Na2Sc2B2TeO10 (P21/c) by G0W0 from r2SCAN (with r2SCAN's spin-orbit coupling added) => calculated smallest direct gap from G0W0 with spin-orbit coupling 6.28 eV, lowest direct bandgap relative to the fundamental bandgap (one-shot GW with spin-orbit interaction) 0.00 eV
orthorhombic La2Sn5 (Cmmm, orthorhombic) by r2SCAN+rVV10 => G-modulus 33 GPa, elastic modulus 84 GPa
triclinic LiGa(PO4)F (P-1, triclinic) by r²SCAN => calculated smallest direct gap 5.44 eV
AgMgGaTe3 (Cm) by DD-r2SCANH with spin-orbit coupling => calculated energy band gap 1.18 eV
Zr3Ta2C5 (R-3m), interstitial Ga by r²SCAN (remark: with one C atom pushed out of its site, with the framework broken) => binding energy of an extra gallium atom to the host lattice -6.48 eV
Ba3Ag4Sn4 (Immm), (011) surface by r²SCAN => electron work function 2.63 eV
monoclinic La3YSc4O12 (Pm, monoclinic) by r²SCAN => ion-clamped dielectric constant (r²SCAN) 4.56
(0001)-oriented D019 WCo3 surface (P6_3/mmc, hexagonal) by r²SCAN => electron work function 5.04 eV
monoclinic K2Zn3SnP4 (Cm, monoclinic) by the study of doping limits (r2SCAN+rVV10, against HSE06's band edges) => n-type Fermi-level pinning position below the conduction band edge 0.00 eV, p-type Fermi level limit above Ev -0.08 eV
triclinic Na5P3O10·6H2O (P-1, triclinic) by r²SCAN => mean atomic volume 10.4 Å^3/atom
triclinic SrY2Si3O10 (P-1, triclinic) by r2SCAN+rVV10 => G-modulus 50 GPa, elastic modulus 126 GPa
WNiP (P-62m), (11-21) surface by RPBE => DFT-RPBE adsorption energy E_ads of H -0.71 eV
orthorhombic Pb2Bi2S5 (Pnma, orthorhombic) by r2SCAN+rVV10 => calculated energy band gap 1.41 eV
monoclinic ordered Sc0.125Ga0.875N (Cm, monoclinic), neutral vacancy on the gallium sublattice, under gallium-rich conditions by r²SCAN => formation enthalpy 7.30 eV
CaAl2Si2-type BaCd2As2 by an optimally tuned hybrid with spin-orbit coupling => calculated energy band gap 0.80 eV; vs experiment: band gap 0.73 eV (powder, photoluminescence)
tetragonal CuBS2 (I-42d, tetragonal) by r²SCAN => mean atomic volume 14.1 Å^3/atom
monoclinic Sr8Cu8BrF31 (Cm, monoclinic) by r2SCAN+U => theoretical density 4.50 g/cm3, E_hull (compound itself excluded from the hull) 25 meV per atom
monoclinic Cu2ZnIn2S5 (Cm, monoclinic), indium-site nickel by the study of a defect (r2SCAN, along one configuration coordinate) => defect luminescence FWHM at 300 K 0.30 eV, total Huang-Rhys (HR) factor of the defect centre 20.6
tetragonal AgAl3P2Te2 (P-4m2, tetragonal) by r2SCAN+rVV10 => theoretical density 4.21 g/cm3, E_hull (compound itself excluded from the hull) 56 meV per atom, cohesive energy 3.82 eV/atom
rhombohedral Li2CoSn3O8 (R-3m, rhombohedral) by r²SCAN (remark: the magnetic order is undecided) => net magnetic moment μ 0.21 μ_B/atom
rhodonite (manganese metasilicate) (P-1, triclinic) by r2SCAN+U => mean atomic volume 11.7 Å^3/atom; vs experiment: volume 11.60 Å³/atom (diffraction)
(001)-oriented tetragonal Ba3Ho2O5Cl2 surface (I4/mmm, tetragonal) by r²SCAN (remark: 4f levels left out) => IP 5.78 eV
Ga2Te3 (Cc) by the study of doping limits (r2SCAN, against HSE06's band edges) => n-type Fermi-level pinning position below the conduction band edge 0.17 eV, p-type Fermi level limit above Ev -0.18 eV
(100)-oriented tetragonal PrRh2Zn4 surface (P4_2/mnm, tetragonal) by r²SCAN => electron work function 3.36 eV